Calculated properties

| Compound | Symmetry | System | experiment | Method | Remark | Result |
|---|---|---|---|---|---|---|
| AgCdCuSe3SiTe | P1, no. 1 | - | - | HSE06 | - | theoretical band gap 1.26 eV |
| B20 PtAl | P213 | - | formation enthalpy = -47.95 kcal/mol (298 K) | r2SCAN | - | formation energy -1.11 eV/atom |
| CuNiSb2 | P-3m1, no. 164 | (01-12) face, no spin | - | r2SCAN | - | surface energy 0.76 J/m2 |
| pseudowollastonite-type strontium metasilicate | - | B at an interstitial site (B_i) | - | r2SCAN | with the framework broken | binding energy of one added B atom -4.06 eV |
| YNiAl | P-62m | - | - | r2SCAN | - | root-mean-square Fermi velocity 3.79 10⁵ m/s; plasma frequency along a 3.30 eV; plasma frequency along b 3.30 eV; plasma frequency along c 5.16 eV |
| Cl2Nd2O7Ta2 | C2/m, no. 12 | - | - | r2SCAN | - | density 7.23 g/cm³; energy above competing phases -16 meV/atom |
| Lu2ZrO5 | Cmcm | - | - | PBEsol ΔSCF, scaled to measurement | - | estimated energy of Ce³⁺'s lowest 4f-5d absorption 3.15 eV |
| monoclinic yttria | C2/m, no. 12 | - | Y2O3 (Ia-3): electronic permittivity = 3.64 | r2SCAN | - | electronic permittivity by r2SCAN 4.03 |
| PbHg15Cd16O32 | C2/m | - | - | r²SCANh | - | theoretical band gap with spin-orbit coupling 1.57 eV; density 9.46 g/cm³; energy above competing phases 31 meV/atom |
| BaCa2Ti2O7 | I4/mmm | - | - | r2SCAN | - | net magnetic moment 0.00 μB/atom |
| CuPrSe2 | P2_1/c, no. 14 | (001) face | - | r2SCAN | - | surface energy 0.56 J/m2 |
| O48Pb15WZr16 | P1, no. 1 | - | - | r2SCAN | - | theoretical band gap 0.93 eV |
| MgNNa | P4/nmm, no. 129 | - | - | r2SCAN | - | volume 13.5 Å³/atom |
| O2RbSc | P6_3/mmc, no. 194 | (0001) face | - | r2SCAN | - | surface energy 0.64 J/m2 |
| NZr3 | R-3c, no. 167 | neutral vacant N site (Va_N), N-rich | - | r2SCAN | - | formation energy 4.07 eV |
| NaSbSnTe3 | Imm2, no. 44 | - | - | r²SCAN+rVV10 | - | density 5.79 g/cm³; energy above competing phases 1 meV/atom; cohesive energy 2.93 eV/atom; states at Fermi level 0.06 per eV per atom |
| Mn5Fe | Cmmm | - | - | r2SCAN | - | density 6.81 g/cm³; energy above competing phases 47 meV/atom; cohesive energy 3.42 eV/atom; states at Fermi level 0.69 per eV per atom |
| B24O48Sc7Ta | P1, no. 1 | - | - | r2SCAN | - | volume 11.2 Å³/atom |
| antiperovskite AlLa3N | Pm-3m, no. 221 | - | - | r²SCAN+rVV10 | - | volume 26.2 Å³/atom |
| Ni5(PO4)4 | P-1 | - | - | r2SCAN | - | density 4.26 g/cm³; cohesive energy 5.10 eV/atom |
| zinc-blende cadmium telluride | - | - | - | derived from HSE06, and from the study of doping limits (r²SCAN+rVV10, against HSE06's band edges) | - | span between the two doping limits 2.10 eV |
| BaZnF4 (barium zinc fluoride) | Cmc2_1, no. 36 | - | - | HSE06 | - | theoretical band gap 7.03 eV |
| Ti4VO8 | P1 | - | - | r²SCAN+U+rVV10 | - | net magnetic moment 0.00 μB/atom |
| Y3Sn4 | Cmcm | - | - | r2SCAN | - | volume 27.4 Å³/atom |